PBEsol gives ordered Ba$_{0.75}$Ca$_{0.25}$S [I4/mmm] a cell volume per atom of 29.6 Å³ per atom.
PBEsol+DMFT gives La4CuO7 [C2/m] a maximum long-time d-shell magnetic moment in the paramagnetic phase of 0.100 μB, a max. d-shell μ$_{inst}$ of 0.742 μB and a mass enhancement m*/m of 1.408.
HISS+SOC gives In$_{2}$NaCl$_{3}$ [Immm] a calculated minimum direct band gap of 2.526 eV.
DSH gives C$_{2}$N$_{2}$Se [Cmce] a calculated minimum direct band gap of 7.111 eV.
MACE-MPA-0 (machine-learned potential) predicts that Li2InBiBr6 [R-3] has a K$_{0}$ of 14 GPa.
TM predicts that Pt$_{3}$CaB [P4mm] has an electronic density of states near the Fermi level (within about 0.2 eV) of 0.342 states/eV per atom.
PET-OMat-S (machine-learned potential) gives MnCu$_{2}$F$_{6}$ [C2/m] a frequency of the lowest Γ-point optical mode (negative values denote imaginary frequencies) of -76.12 1/cm.
PBEsol gives Ni$_{6}$PdFe$_{5}$ [Immm] a net spin moment of 1.45 μB per atom.
PET-OMat-S (machine-learned potential) gives Sc$_{4}$GaC$_{2}$Bi [P$\bar{6}$m2] an elastic modulus C$_{44}$ of 46.56 GPa, a Poisson's ratio (Hill) of 0.227, a speed of sound (longitudinal, polycrystalline) of 5.462 km s⁻¹, a transverse sound velocity v$_{t}$ of the polycrystalline aggregate of 3.247 km s⁻¹ and a θ$_{D}$ from the mean sound velocity of 406.4 K.
HSE06 predicts that ordered Hg$_{0.25}$Zn$_{0.75}$S$_{0.5}$Se$_{0.5}$ [R3m] (-1% biaxial strain in the (0001) plane) has a cell volume per atom of 22.6 Å³ per atom.
r2SCAN gives Zn$_{4}$Cd$_{2}$Sc$_{8}$AlMg [P2/m] a formation energy of -0.35 eV/atom.
GFN1-xTB (tight binding) gives AlTi$_{4}$N$_{4}$ [I4/m] a frequency of the lowest Γ-point optical mode (negative values denote imaginary frequencies) of 154.3 1/cm.
GAM predicts that AlZnHf$_{2}$ [Pmmm] has a cell volume per atom of 18.5 Å³ per atom.
PBEsol predicts that ordered RhPdSb$_{0.5}$As$_{0.5}$ [P4mm] (remark: without LO-TO splitting) has a highest Γ-point phonon frequency of 272 1/cm.
SevenNet-l3i5 (machine-learned potential) predicts that ScSeTe [P$\bar{1}$] has an isotropic shear modulus μ (Hill approximation) of 17.16 GPa, an E$_{VRH}$ of 43.99 GPa, a Poisson's ratio (Hill) of 0.282, a speed of sound (longitudinal, polycrystalline) of 3.296 km s⁻¹, a transverse sound velocity v$_{t}$ of the polycrystalline aggregate of 1.817 km s⁻¹ and a θ$_{D}$ from the mean sound velocity of 201.5 K.
SCAN predicts that PtRhSr$_{2}$Si$_{2}$ [P$\bar{4}$m2] (on the lattice of Sr2RhCoSi2) has an electronic density of states near the Fermi level (within about 0.2 eV) of 0.321 states/eV per atom.
PBEsol predicts that NbAlSr$_{2}$O$_{6}$ [P4/mmm] (remark: doubtful) has an effective mass of electrons of 0.40 m_e.
PET-OMat-S (machine-learned potential) gives Ti$_{3}$Hf$_{3}$CN$_{2}$ [P31m] a frequency of the lowest Γ-point optical mode (negative values denote imaginary frequencies) of 114.6 1/cm.
Stillinger-Weber (force field) predicts that ordered Hg$_{0.4}$Cd$_{0.6}$Te [R3m] has a frequency of the lowest Γ-point optical mode (negative values denote imaginary frequencies) of 24.79 1/cm.
vdW-DF3-opt2 predicts that VSc$_{2}$PO$_{8}$ [I$\bar{4}$m2] (at 1.5 GPa) has a calculated minimum direct band gap of 2.951 eV. As measured, ScV0.5P0.5O4 (alloy, I41/amd) at ambient pressure has a band gap of 3.46 eV (295 K, diffuse reflectance).
HSE06+D3(BJ) gives CH$_{7}$N$_{7}$O$_{4}$ [Pc] an effective mass of electrons of 6.15 m_e.
MACE-MPA-0 (machine-learned potential) predicts that ZnPd$_{2}$Ca$_{2}$ [Immm] (+1.8% shear strain between [010] and [100]) has an E(ε) − E(0) of 0.746 meV atom⁻¹ and a stress in shear of 0.609 GPa.
RPA@r2SCAN gives Co$_{2}$TaY$_{2}$ [Immm] a formation energy of -0.11 eV/atom.
rev-vdW-DF2 gives FeNiSe [P-3m1] a mass per unit volume of 6.901 g/cc, a ⟨d$_{NN}$⟩ of 2.402 angstrom, a cell parameter a of 3.926 angstrom, a c lattice constant of 6.977 angstrom and an average Se-site bond length (7 nearest neighbors) of 2.597 angstrom.
N12 gives A7 P [R$\bar{3}$m] (+1% uniaxial strain along [1-100]) a calculated electronic band gap of 0.00 eV. As measured, unstrained P (black phosphorus (orthorhombic), Cmce) has a band gap of 0.33 eV (4.4 K, scanning tunneling spectroscopy).
r2SCAN gives ordered Mg$_{0.2}$Cd$_{0.4}$Hg$_{0.4}$Te [C2/m] a shortest Cd–neighbor distance in the first coordination shell of 2.997 angstrom and a maximum distance from Cd to its first-shell neighbors of 3.125 angstrom.
MACE-MPA-0 (machine-learned potential) predicts that ordered In$_{0.75}$Al$_{0.25}$As$_{0.5}$Sb$_{0.5}$ [P3m1] (remark: without LO-TO splitting) has a highest Γ-point phonon frequency of 301 1/cm.
LDA predicts that RhRu7 [Fm-3m] (remark: doubtful: it includes the strain energy of another functional's geometry) has a formation energy of 0.11 eV/atom.
B1WC predicts that FeOCl [P2/c] has a largest on-site spin moment of 4.006 μB.
HSE06 predicts that Al$_{4}$Ga$_{2}$P$_{5}$As [P3m1] has a calculated electronic band gap of 2.07 eV.
mTASK predicts that SiCl$_{3}$At [Pmn2$_{1}$] (on the lattice of SiBr3At) has a calculated electronic band gap of 5.70 eV.
HSE06 predicts that Ga6AlSb3As4 [Imm2] has a calculated minimum direct band gap of 0.877 eV.